Calculated properties

- tetragonal BaMnSb₂ in I4/mmm, +2.4% biaxial strain parallel to (100), zero out-of-plane strain: DFT (PBEsol) calculated band gap 0.00 eV
- trigonal InAl₅N₆ in P3m1: TPSS hole mass (harmonic mean over directions) 0.763 m_e
- tetragonal CaPbGe₂O₆ in P4/mmm: MACE-MPA-0 (machine-learned potential) formation energy -1.88 eV per atom
- monoclinic Hf₂TiNiSi₄ in Pm, +5.4% [100]/[010] shear strain: DFT (r2SCAN) mean distance to the nearest neighbour 2.414 Å, shortest distance from Ni to its first shell of neighbours 2.215 Å, longest distance from Ni to its first shell of neighbours 2.283 Å
- t-hafnium(IV) oxide: DFT-LDA volume 10.6 Å³ per atom [measured: HfO2 (P21/c): volume = 11.53 Å³/atom (diffraction)]
- trigonal SnSi₄C in P3m1: MACE-MPA-0 (machine-learned potential) (remark: doubtful: it relaxed to a cell whose proportions differ from the given one's by over 8%) shear modulus (Hill average) 11.41 GPa, Young's modulus (Hill average) 32.26 GPa, elastic constant C11 66.41 GPa, elastic constant C12 44.61 GPa, elastic constant C13 78.17 GPa, elastic constant C33 163.1 GPa
- ScAs in Fm-3m, at 16 GPa: DFT (PBEsol) volume 17.3 Å³ per atom
- cubic Mn₃AlC in Pm3̄m, spin-restricted: TPSS calculated band gap 0.00 eV
- layered perovskite Sr2MoO4 in I4/mmm: DFT (PBEsol) volume 13.7 Å³ per atom
- monoclinic PdNi₃Ge₂Si₂ in Pm: PET-OMat-S (machine-learned potential) bulk modulus 140 GPa
- hexagonal columbium carbide (NbC) in P6₃/mmc: DFT (PBEsol) elastic constant C13 191.0 GPa, elastic constant C33 613.9 GPa, elastic constant C44 126.1 GPa, Poisson's ratio (Hill average) 0.277, longitudinal speed of sound in a polycrystal 8.119 km/s, transverse speed of sound in a polycrystal 4.511 km/s [measured: NbC (Fm-3m): Poisson's ratio = 0.227]
- orthorhombic nickel monoaluminide (NiAl) in Pmmn, constrained to the NiSi lattice: DFT (PBE) mean distance to the nearest neighbour 2.323 Å, mean distance from the Al site to its 10 nearest neighbours 2.507 Å
- WMoC in P3m1: WC density of states within about 0.2 eV of the Fermi level 0.464 states/eV per atom, mean Fermi velocity 6.583 10⁵ m/s
- trigonal NbSiC₂ in P3m1: PET-MAD-S 1.6 (machine-learned potential) volume 12.3 Å³ per atom
- 2H-aluminum monophosphide, biaxial ε_∥ = +2%, (0001) plane: DFT (PBE) lowest optical phonon at the zone centre (negative if imaginary) 105.5 cm⁻¹
- 1T-stannic selenide in P3̄m1, -2.25% [11̄00] uniaxial strain: GW (G0W0 from PBEsol) calculated band gap 0.63 eV [measured: unstrained SnSe2 (1T layered hexagonal (trigonal), P-3m1): band gap = 1.0 eV (optical absorption)]